formula	space group	system	functional	remark	result	expt.
hexagonal ordered InSe₀.₅S₀.₅	P6₃mc, #186	-	LAK	-	electron effective mass m* 0.17 mₑ	-
simple cubic Sb	-	-	r²SCAN+D4	doubtful	density of electronic states g(E) within roughly 0.2 eV on either side of the Fermi level 0.447 states/eV per atom	-
tetragonal PbTiO₃	P4mm, #99	[110] axis strained uniaxially by +0.8%	HSE06	-	theoretical VBM–CBM gap 2.88 eV	-
wurtzite ZnTe	P6₃mc, #186	-	PBE+D3(BJ)	without LO-TO splitting	highest phonon wavenumber at q = 0 (without LO–TO splitting) 187 cm^-1	ZnTe (zinc blende, F-43m): highest zone-centre phonon = 177 cm⁻¹ (single crystal, 300 K, off-resonance Raman)